Calculated properties

Compound, Symmetry, Case, Functional, Remark, Result, experiment
corundum-type Mg4Ta2O9, P-3c1, -, HSE, -, computed minimum vertical band gap 5.969 eV, -
monoclinic AuNCO, Pm, -, GW (G₀W₀@HSE06), -, strong-absorption onset (α = 10 μm⁻¹) 2.245 eV; spectral reflectance at 589 nm 24.83 %; index of refraction n for 589 nm light 2.924; extinction coefficient k at 589 nm 0.402; index of refraction n for 193 nm light 2.253; extinction coefficient k at 193 nm 1.611, -
CoNi, Pnma, -, r²SCAN, -, cell length a 4.215 Å; unit-cell edge length b 4.007 Å; c lattice constant 5.025 Å; D_calc 9.206 g/cm³; mean nearest-neighbour distance 2.441 Å, -
rhombohedral Mg₂Ni₃As (magnesium nickel arsenide), R3̄m, -, AM05, doubtful: it includes the strain energy of another functional's geometry, E_f -0.34 eV/atom, -
tetragonal LiCd₂GaSe₄ (lithium cadmium gallium selenide), I4̄, -, LDA, -, E_f -0.72 eV/atom, -
Ba2LaRuO6, R-3, -1.6% uniaxial strain along [1-100], GGA-PBEsol, -, maximum atom-resolved spin moment 1.498 μB; E_strained − E_unstrained 0.043 meV per atom; longitudinal stress in uniaxial tension (+) or compression (−) 0.035 GPa, "unstrained Ba2LaRuO6 (P-1): ordered moment 1.96 μB (powder, for Ru, neutron diffraction)"
hexagonal ordered Si₀.₅Sn₀.₅, P6₃mc, -, HSE, -, θ_D^el 343.1 K, -
triclinic C₄H₅BrIN₃, P1̄, -, rev-vdW-DF2, doubtful, direction-averaged hole mass m_h (harmonic mean) 5.070 m_e, -
triclinic Zn₂SnPbAs₂Sb₂, P1, -, vdW-DF3-opt2, -, computed VBM–CBM gap 0.00 eV, -
monoclinic TlAgCdS₂ (thallium silver cadmium sulfide), P2/c, -, GGA-PBEsol, -, cell volume per atom 24.8 Å³/atom, -
KBaP, F-43m, -2.4% biaxial strain in the (110) plane, rSCAN, doubtful, direction-averaged hole mass m_h (harmonic mean) 1.282 m_e, -
NaAuI6, P-1, -, r²SCAN, -, electron effective mass m* 1.63 m_e, -
trigonal NbCr₃Al₂C₂ (niobium chromium aluminum carbide), P3m1, under biaxial strain of -2% in the (0001) plane, r²SCAN, -, perpendicular strain ε_⊥ along the (0001) normal 1.347 %, -
Zn2Hg3SSe4, R3m, -, HSE, -, computed minimum vertical band gap 0.479 eV, -
tetragonal Pt-Mn-Fe compound Pt₄Mn₃Fe, I4/mmm, -, r²SCAN, not the ground state, cell volume per atom 14.8 Å³/atom, -
orthorhombic Cd₂ZnSSe₂, Cmc2₁, +2.4% uniaxial deformation along [100], r2SCAN50, -, computed minimum vertical band gap 4.476 eV, -